Simulation summary

PET-OMat-S (machine-learned potential) run on Mg2Hg6SeSTe6 (R3m) finished: volume = 34.0 Å^3/atom
optB88-vdW run on rocksalt hafnium carbide (Fm-3m) finished: volume = 12.6 Å^3/atom
PBE+D3(BJ) run on 1T-HfSe2 (P-3m1), +1.5% biaxial strain in the (0001) plane finished: volume = 24.8 Å^3/atom
LDA run on antifluorite rubidium sulfide finished: volume = 35.6 Å^3/atom [experiment: volume = 37.31 Å³/atom (diffraction)]
PBEsol run on IrCuAl (P3m1), at 9 GPa finished: volume = 12.9 Å^3/atom
PBEsol run on BeLa3PS4 (P-43m), +1% biaxial strain in the (001) plane finished: volume = 25.1 Å^3/atom
PET-OMat-S (machine-learned potential) run on GaAlNP (Pmc21) finished: volume = 15.4 Å^3/atom
PBEsol run on ordered Hf0.75Zr0.25O2 (P-4m2) finished: volume = 10.9 Å^3/atom
PBE run on K2CaC2O6 (R-3m) finished: volume = 14.4 Å^3/atom [experiment: volume = 13.80 Å³/atom (diffraction)]
PBE run on In4Al2P3As3 (Pmm2), -3% biaxial strain in the (001) plane finished: volume = 25.2 Å^3/atom
r²SCAN run on Ga2AlPAs2 (I-4m2) finished: volume = 22.1 Å^3/atom
GFN1-xTB (tight binding) run on B1 aluminum arsenide finished: volume = 16.6 Å^3/atom [experiment: AlAs (F-43m): volume = 22.67 Å³/atom (diffraction)]
PBEsol run on Ni3Cd3AlAs (Pmm2) finished: volume = 15.3 Å^3/atom
MACE-MPA-0 (machine-learned potential) run on In3AlGa2N6 (P31m), +3% uniaxial strain along [0001] finished: volume = 13.8 Å^3/atom
PBE run on Sc2CrRh5B2 (P4/mbm) finished: volume = 13.4 Å^3/atom [experiment: volume = 13.33 Å³/atom (diffraction)]
LDA run on HfTi7Si8 (Cm), -2.4% uniaxial strain along [010] finished: volume = 14.4 Å^3/atom